{"formula": "tetragonal Fe₂Co₅Ni", "sg": "I4/mmm, #139", "xc": "LDA", "magnetic moment per atom [μ_B/atom]": 1.54}
{"formula": "C2H5O3Re", "sg": "P21/c", "case": "at 1.5 GPa", "xc": "SCAN", "theoretical minimum direct band gap [eV]": 3.996}
{"formula": "CO2", "sg": "P42/mnm", "case": "at 2 GPa", "xc": "SCAN+rVV10", "remark": "doubtful", "hole eff. mass (directional harmonic avg.) [m_e]": 2.252}
{"formula": "tetragonal Ti₃Mo₅", "sg": "P4/mmm, #123", "case": "(110) biaxial strain, ε = -1.2%", "xc": "HSE", "theoretical band gap [eV]": 0.00}
{"formula": "tetragonal ordered SrZr₀.₅Ti₀.₅O₃", "sg": "P4/mmm, #123", "xc": "HSE", "theoretical minimum direct band gap [eV]": 3.702}
{"formula": "rhombohedral MgFeCl₆", "sg": "R3̄, #148", "case": "magnetic ordering: ferromagnetic", "xc": "GGA-PBEsol", "a [Å]": 5.905, "cell parameter along the c axis [Å]": 15.95, "mass per unit volume [g cm⁻³]": 3.030, "mean nearest-neighbour distance [Å]": 2.264}
{"formula": "orthorhombic ordered In₀.₇₅Ga₀.₂₅As₀.₅Sb₀.₅", "sg": "Amm2, #38", "case": "(010) biaxial strain, ε = -1%", "xc": "r²SCAN", "longest In–X distance (X = first-shell neighbor) [Å]": 2.784, "perpendicular strain ε_⊥ along the (010) normal [%]": 0.668}
{"formula": "rhombohedral La₂OSeF₂", "sg": "R3̄m, #166", "case": "under an applied pressure of 16 GPa", "xc": "r²SCAN", "volume per atom [Å³/atom]": 16.3}
{"formula": "monoclinic Au₆Sn₅", "sg": "C2/c, #15", "case": "(001) biaxial strain, ε = -0.75%", "xc": "HSE", "theoretical band gap [eV]": 0.00}
{"formula": "orthorhombic Co₅Ni", "sg": "Cmmm, #65", "case": "uniaxially strained by +1.6% along [100], zero transverse strain", "xc": "r²SCAN+rVV10", "electronic density of states near the Fermi level (within about 0.2 eV) [states/eV per atom]": 0.872, "spin polarization near E_F [%]": -70.32, "maximum site-projected spin moment [μB]": 1.974, "E(ε) − E(0) [meV/atom]": 2.293, "uniaxial tensile stress (negative in compression) [GPa]": 4.403}
{"formula": "Mg3Cd2HgTe6", "sg": "Cm", "case": "+3% uniaxial strain along [100]", "xc": "HSE", "theoretical band gap [eV]": 1.72}
{"formula": "HfZrMoN2", "sg": "Cm", "xc": "GGA-PBEsol", "heat of formation [eV atom⁻¹]": -1.39}
{"formula": "cubic SrNi₃O₄", "sg": "Pm3̄n, #223", "case": "lattice parameters set to CaNi₃O₄ values", "xc": "PBEsol+DMFT", "theoretical band gap [eV]": 1.19}
{"formula": "monoclinic Zr₃S₃Se₂Te", "sg": "Cm, #8", "xc": "rev-vdW-DF2", "heat of formation [eV atom⁻¹]": -1.45}
{"formula": "tetragonal BaTiO₃", "xc": "rigid-ion Morse (force field)", "remark": "doubtful", "volume per atom [Å³/atom]": 12.8, "observed": "volume = 12.86 Å³/atom (diffraction)"}
{"formula": "Cs3Ag2I", "sg": "P4/mmm", "case": "+3% uniaxial strain along [100], other dimensions held", "xc": "N12-SX", "theoretical band gap [eV]": 0.42}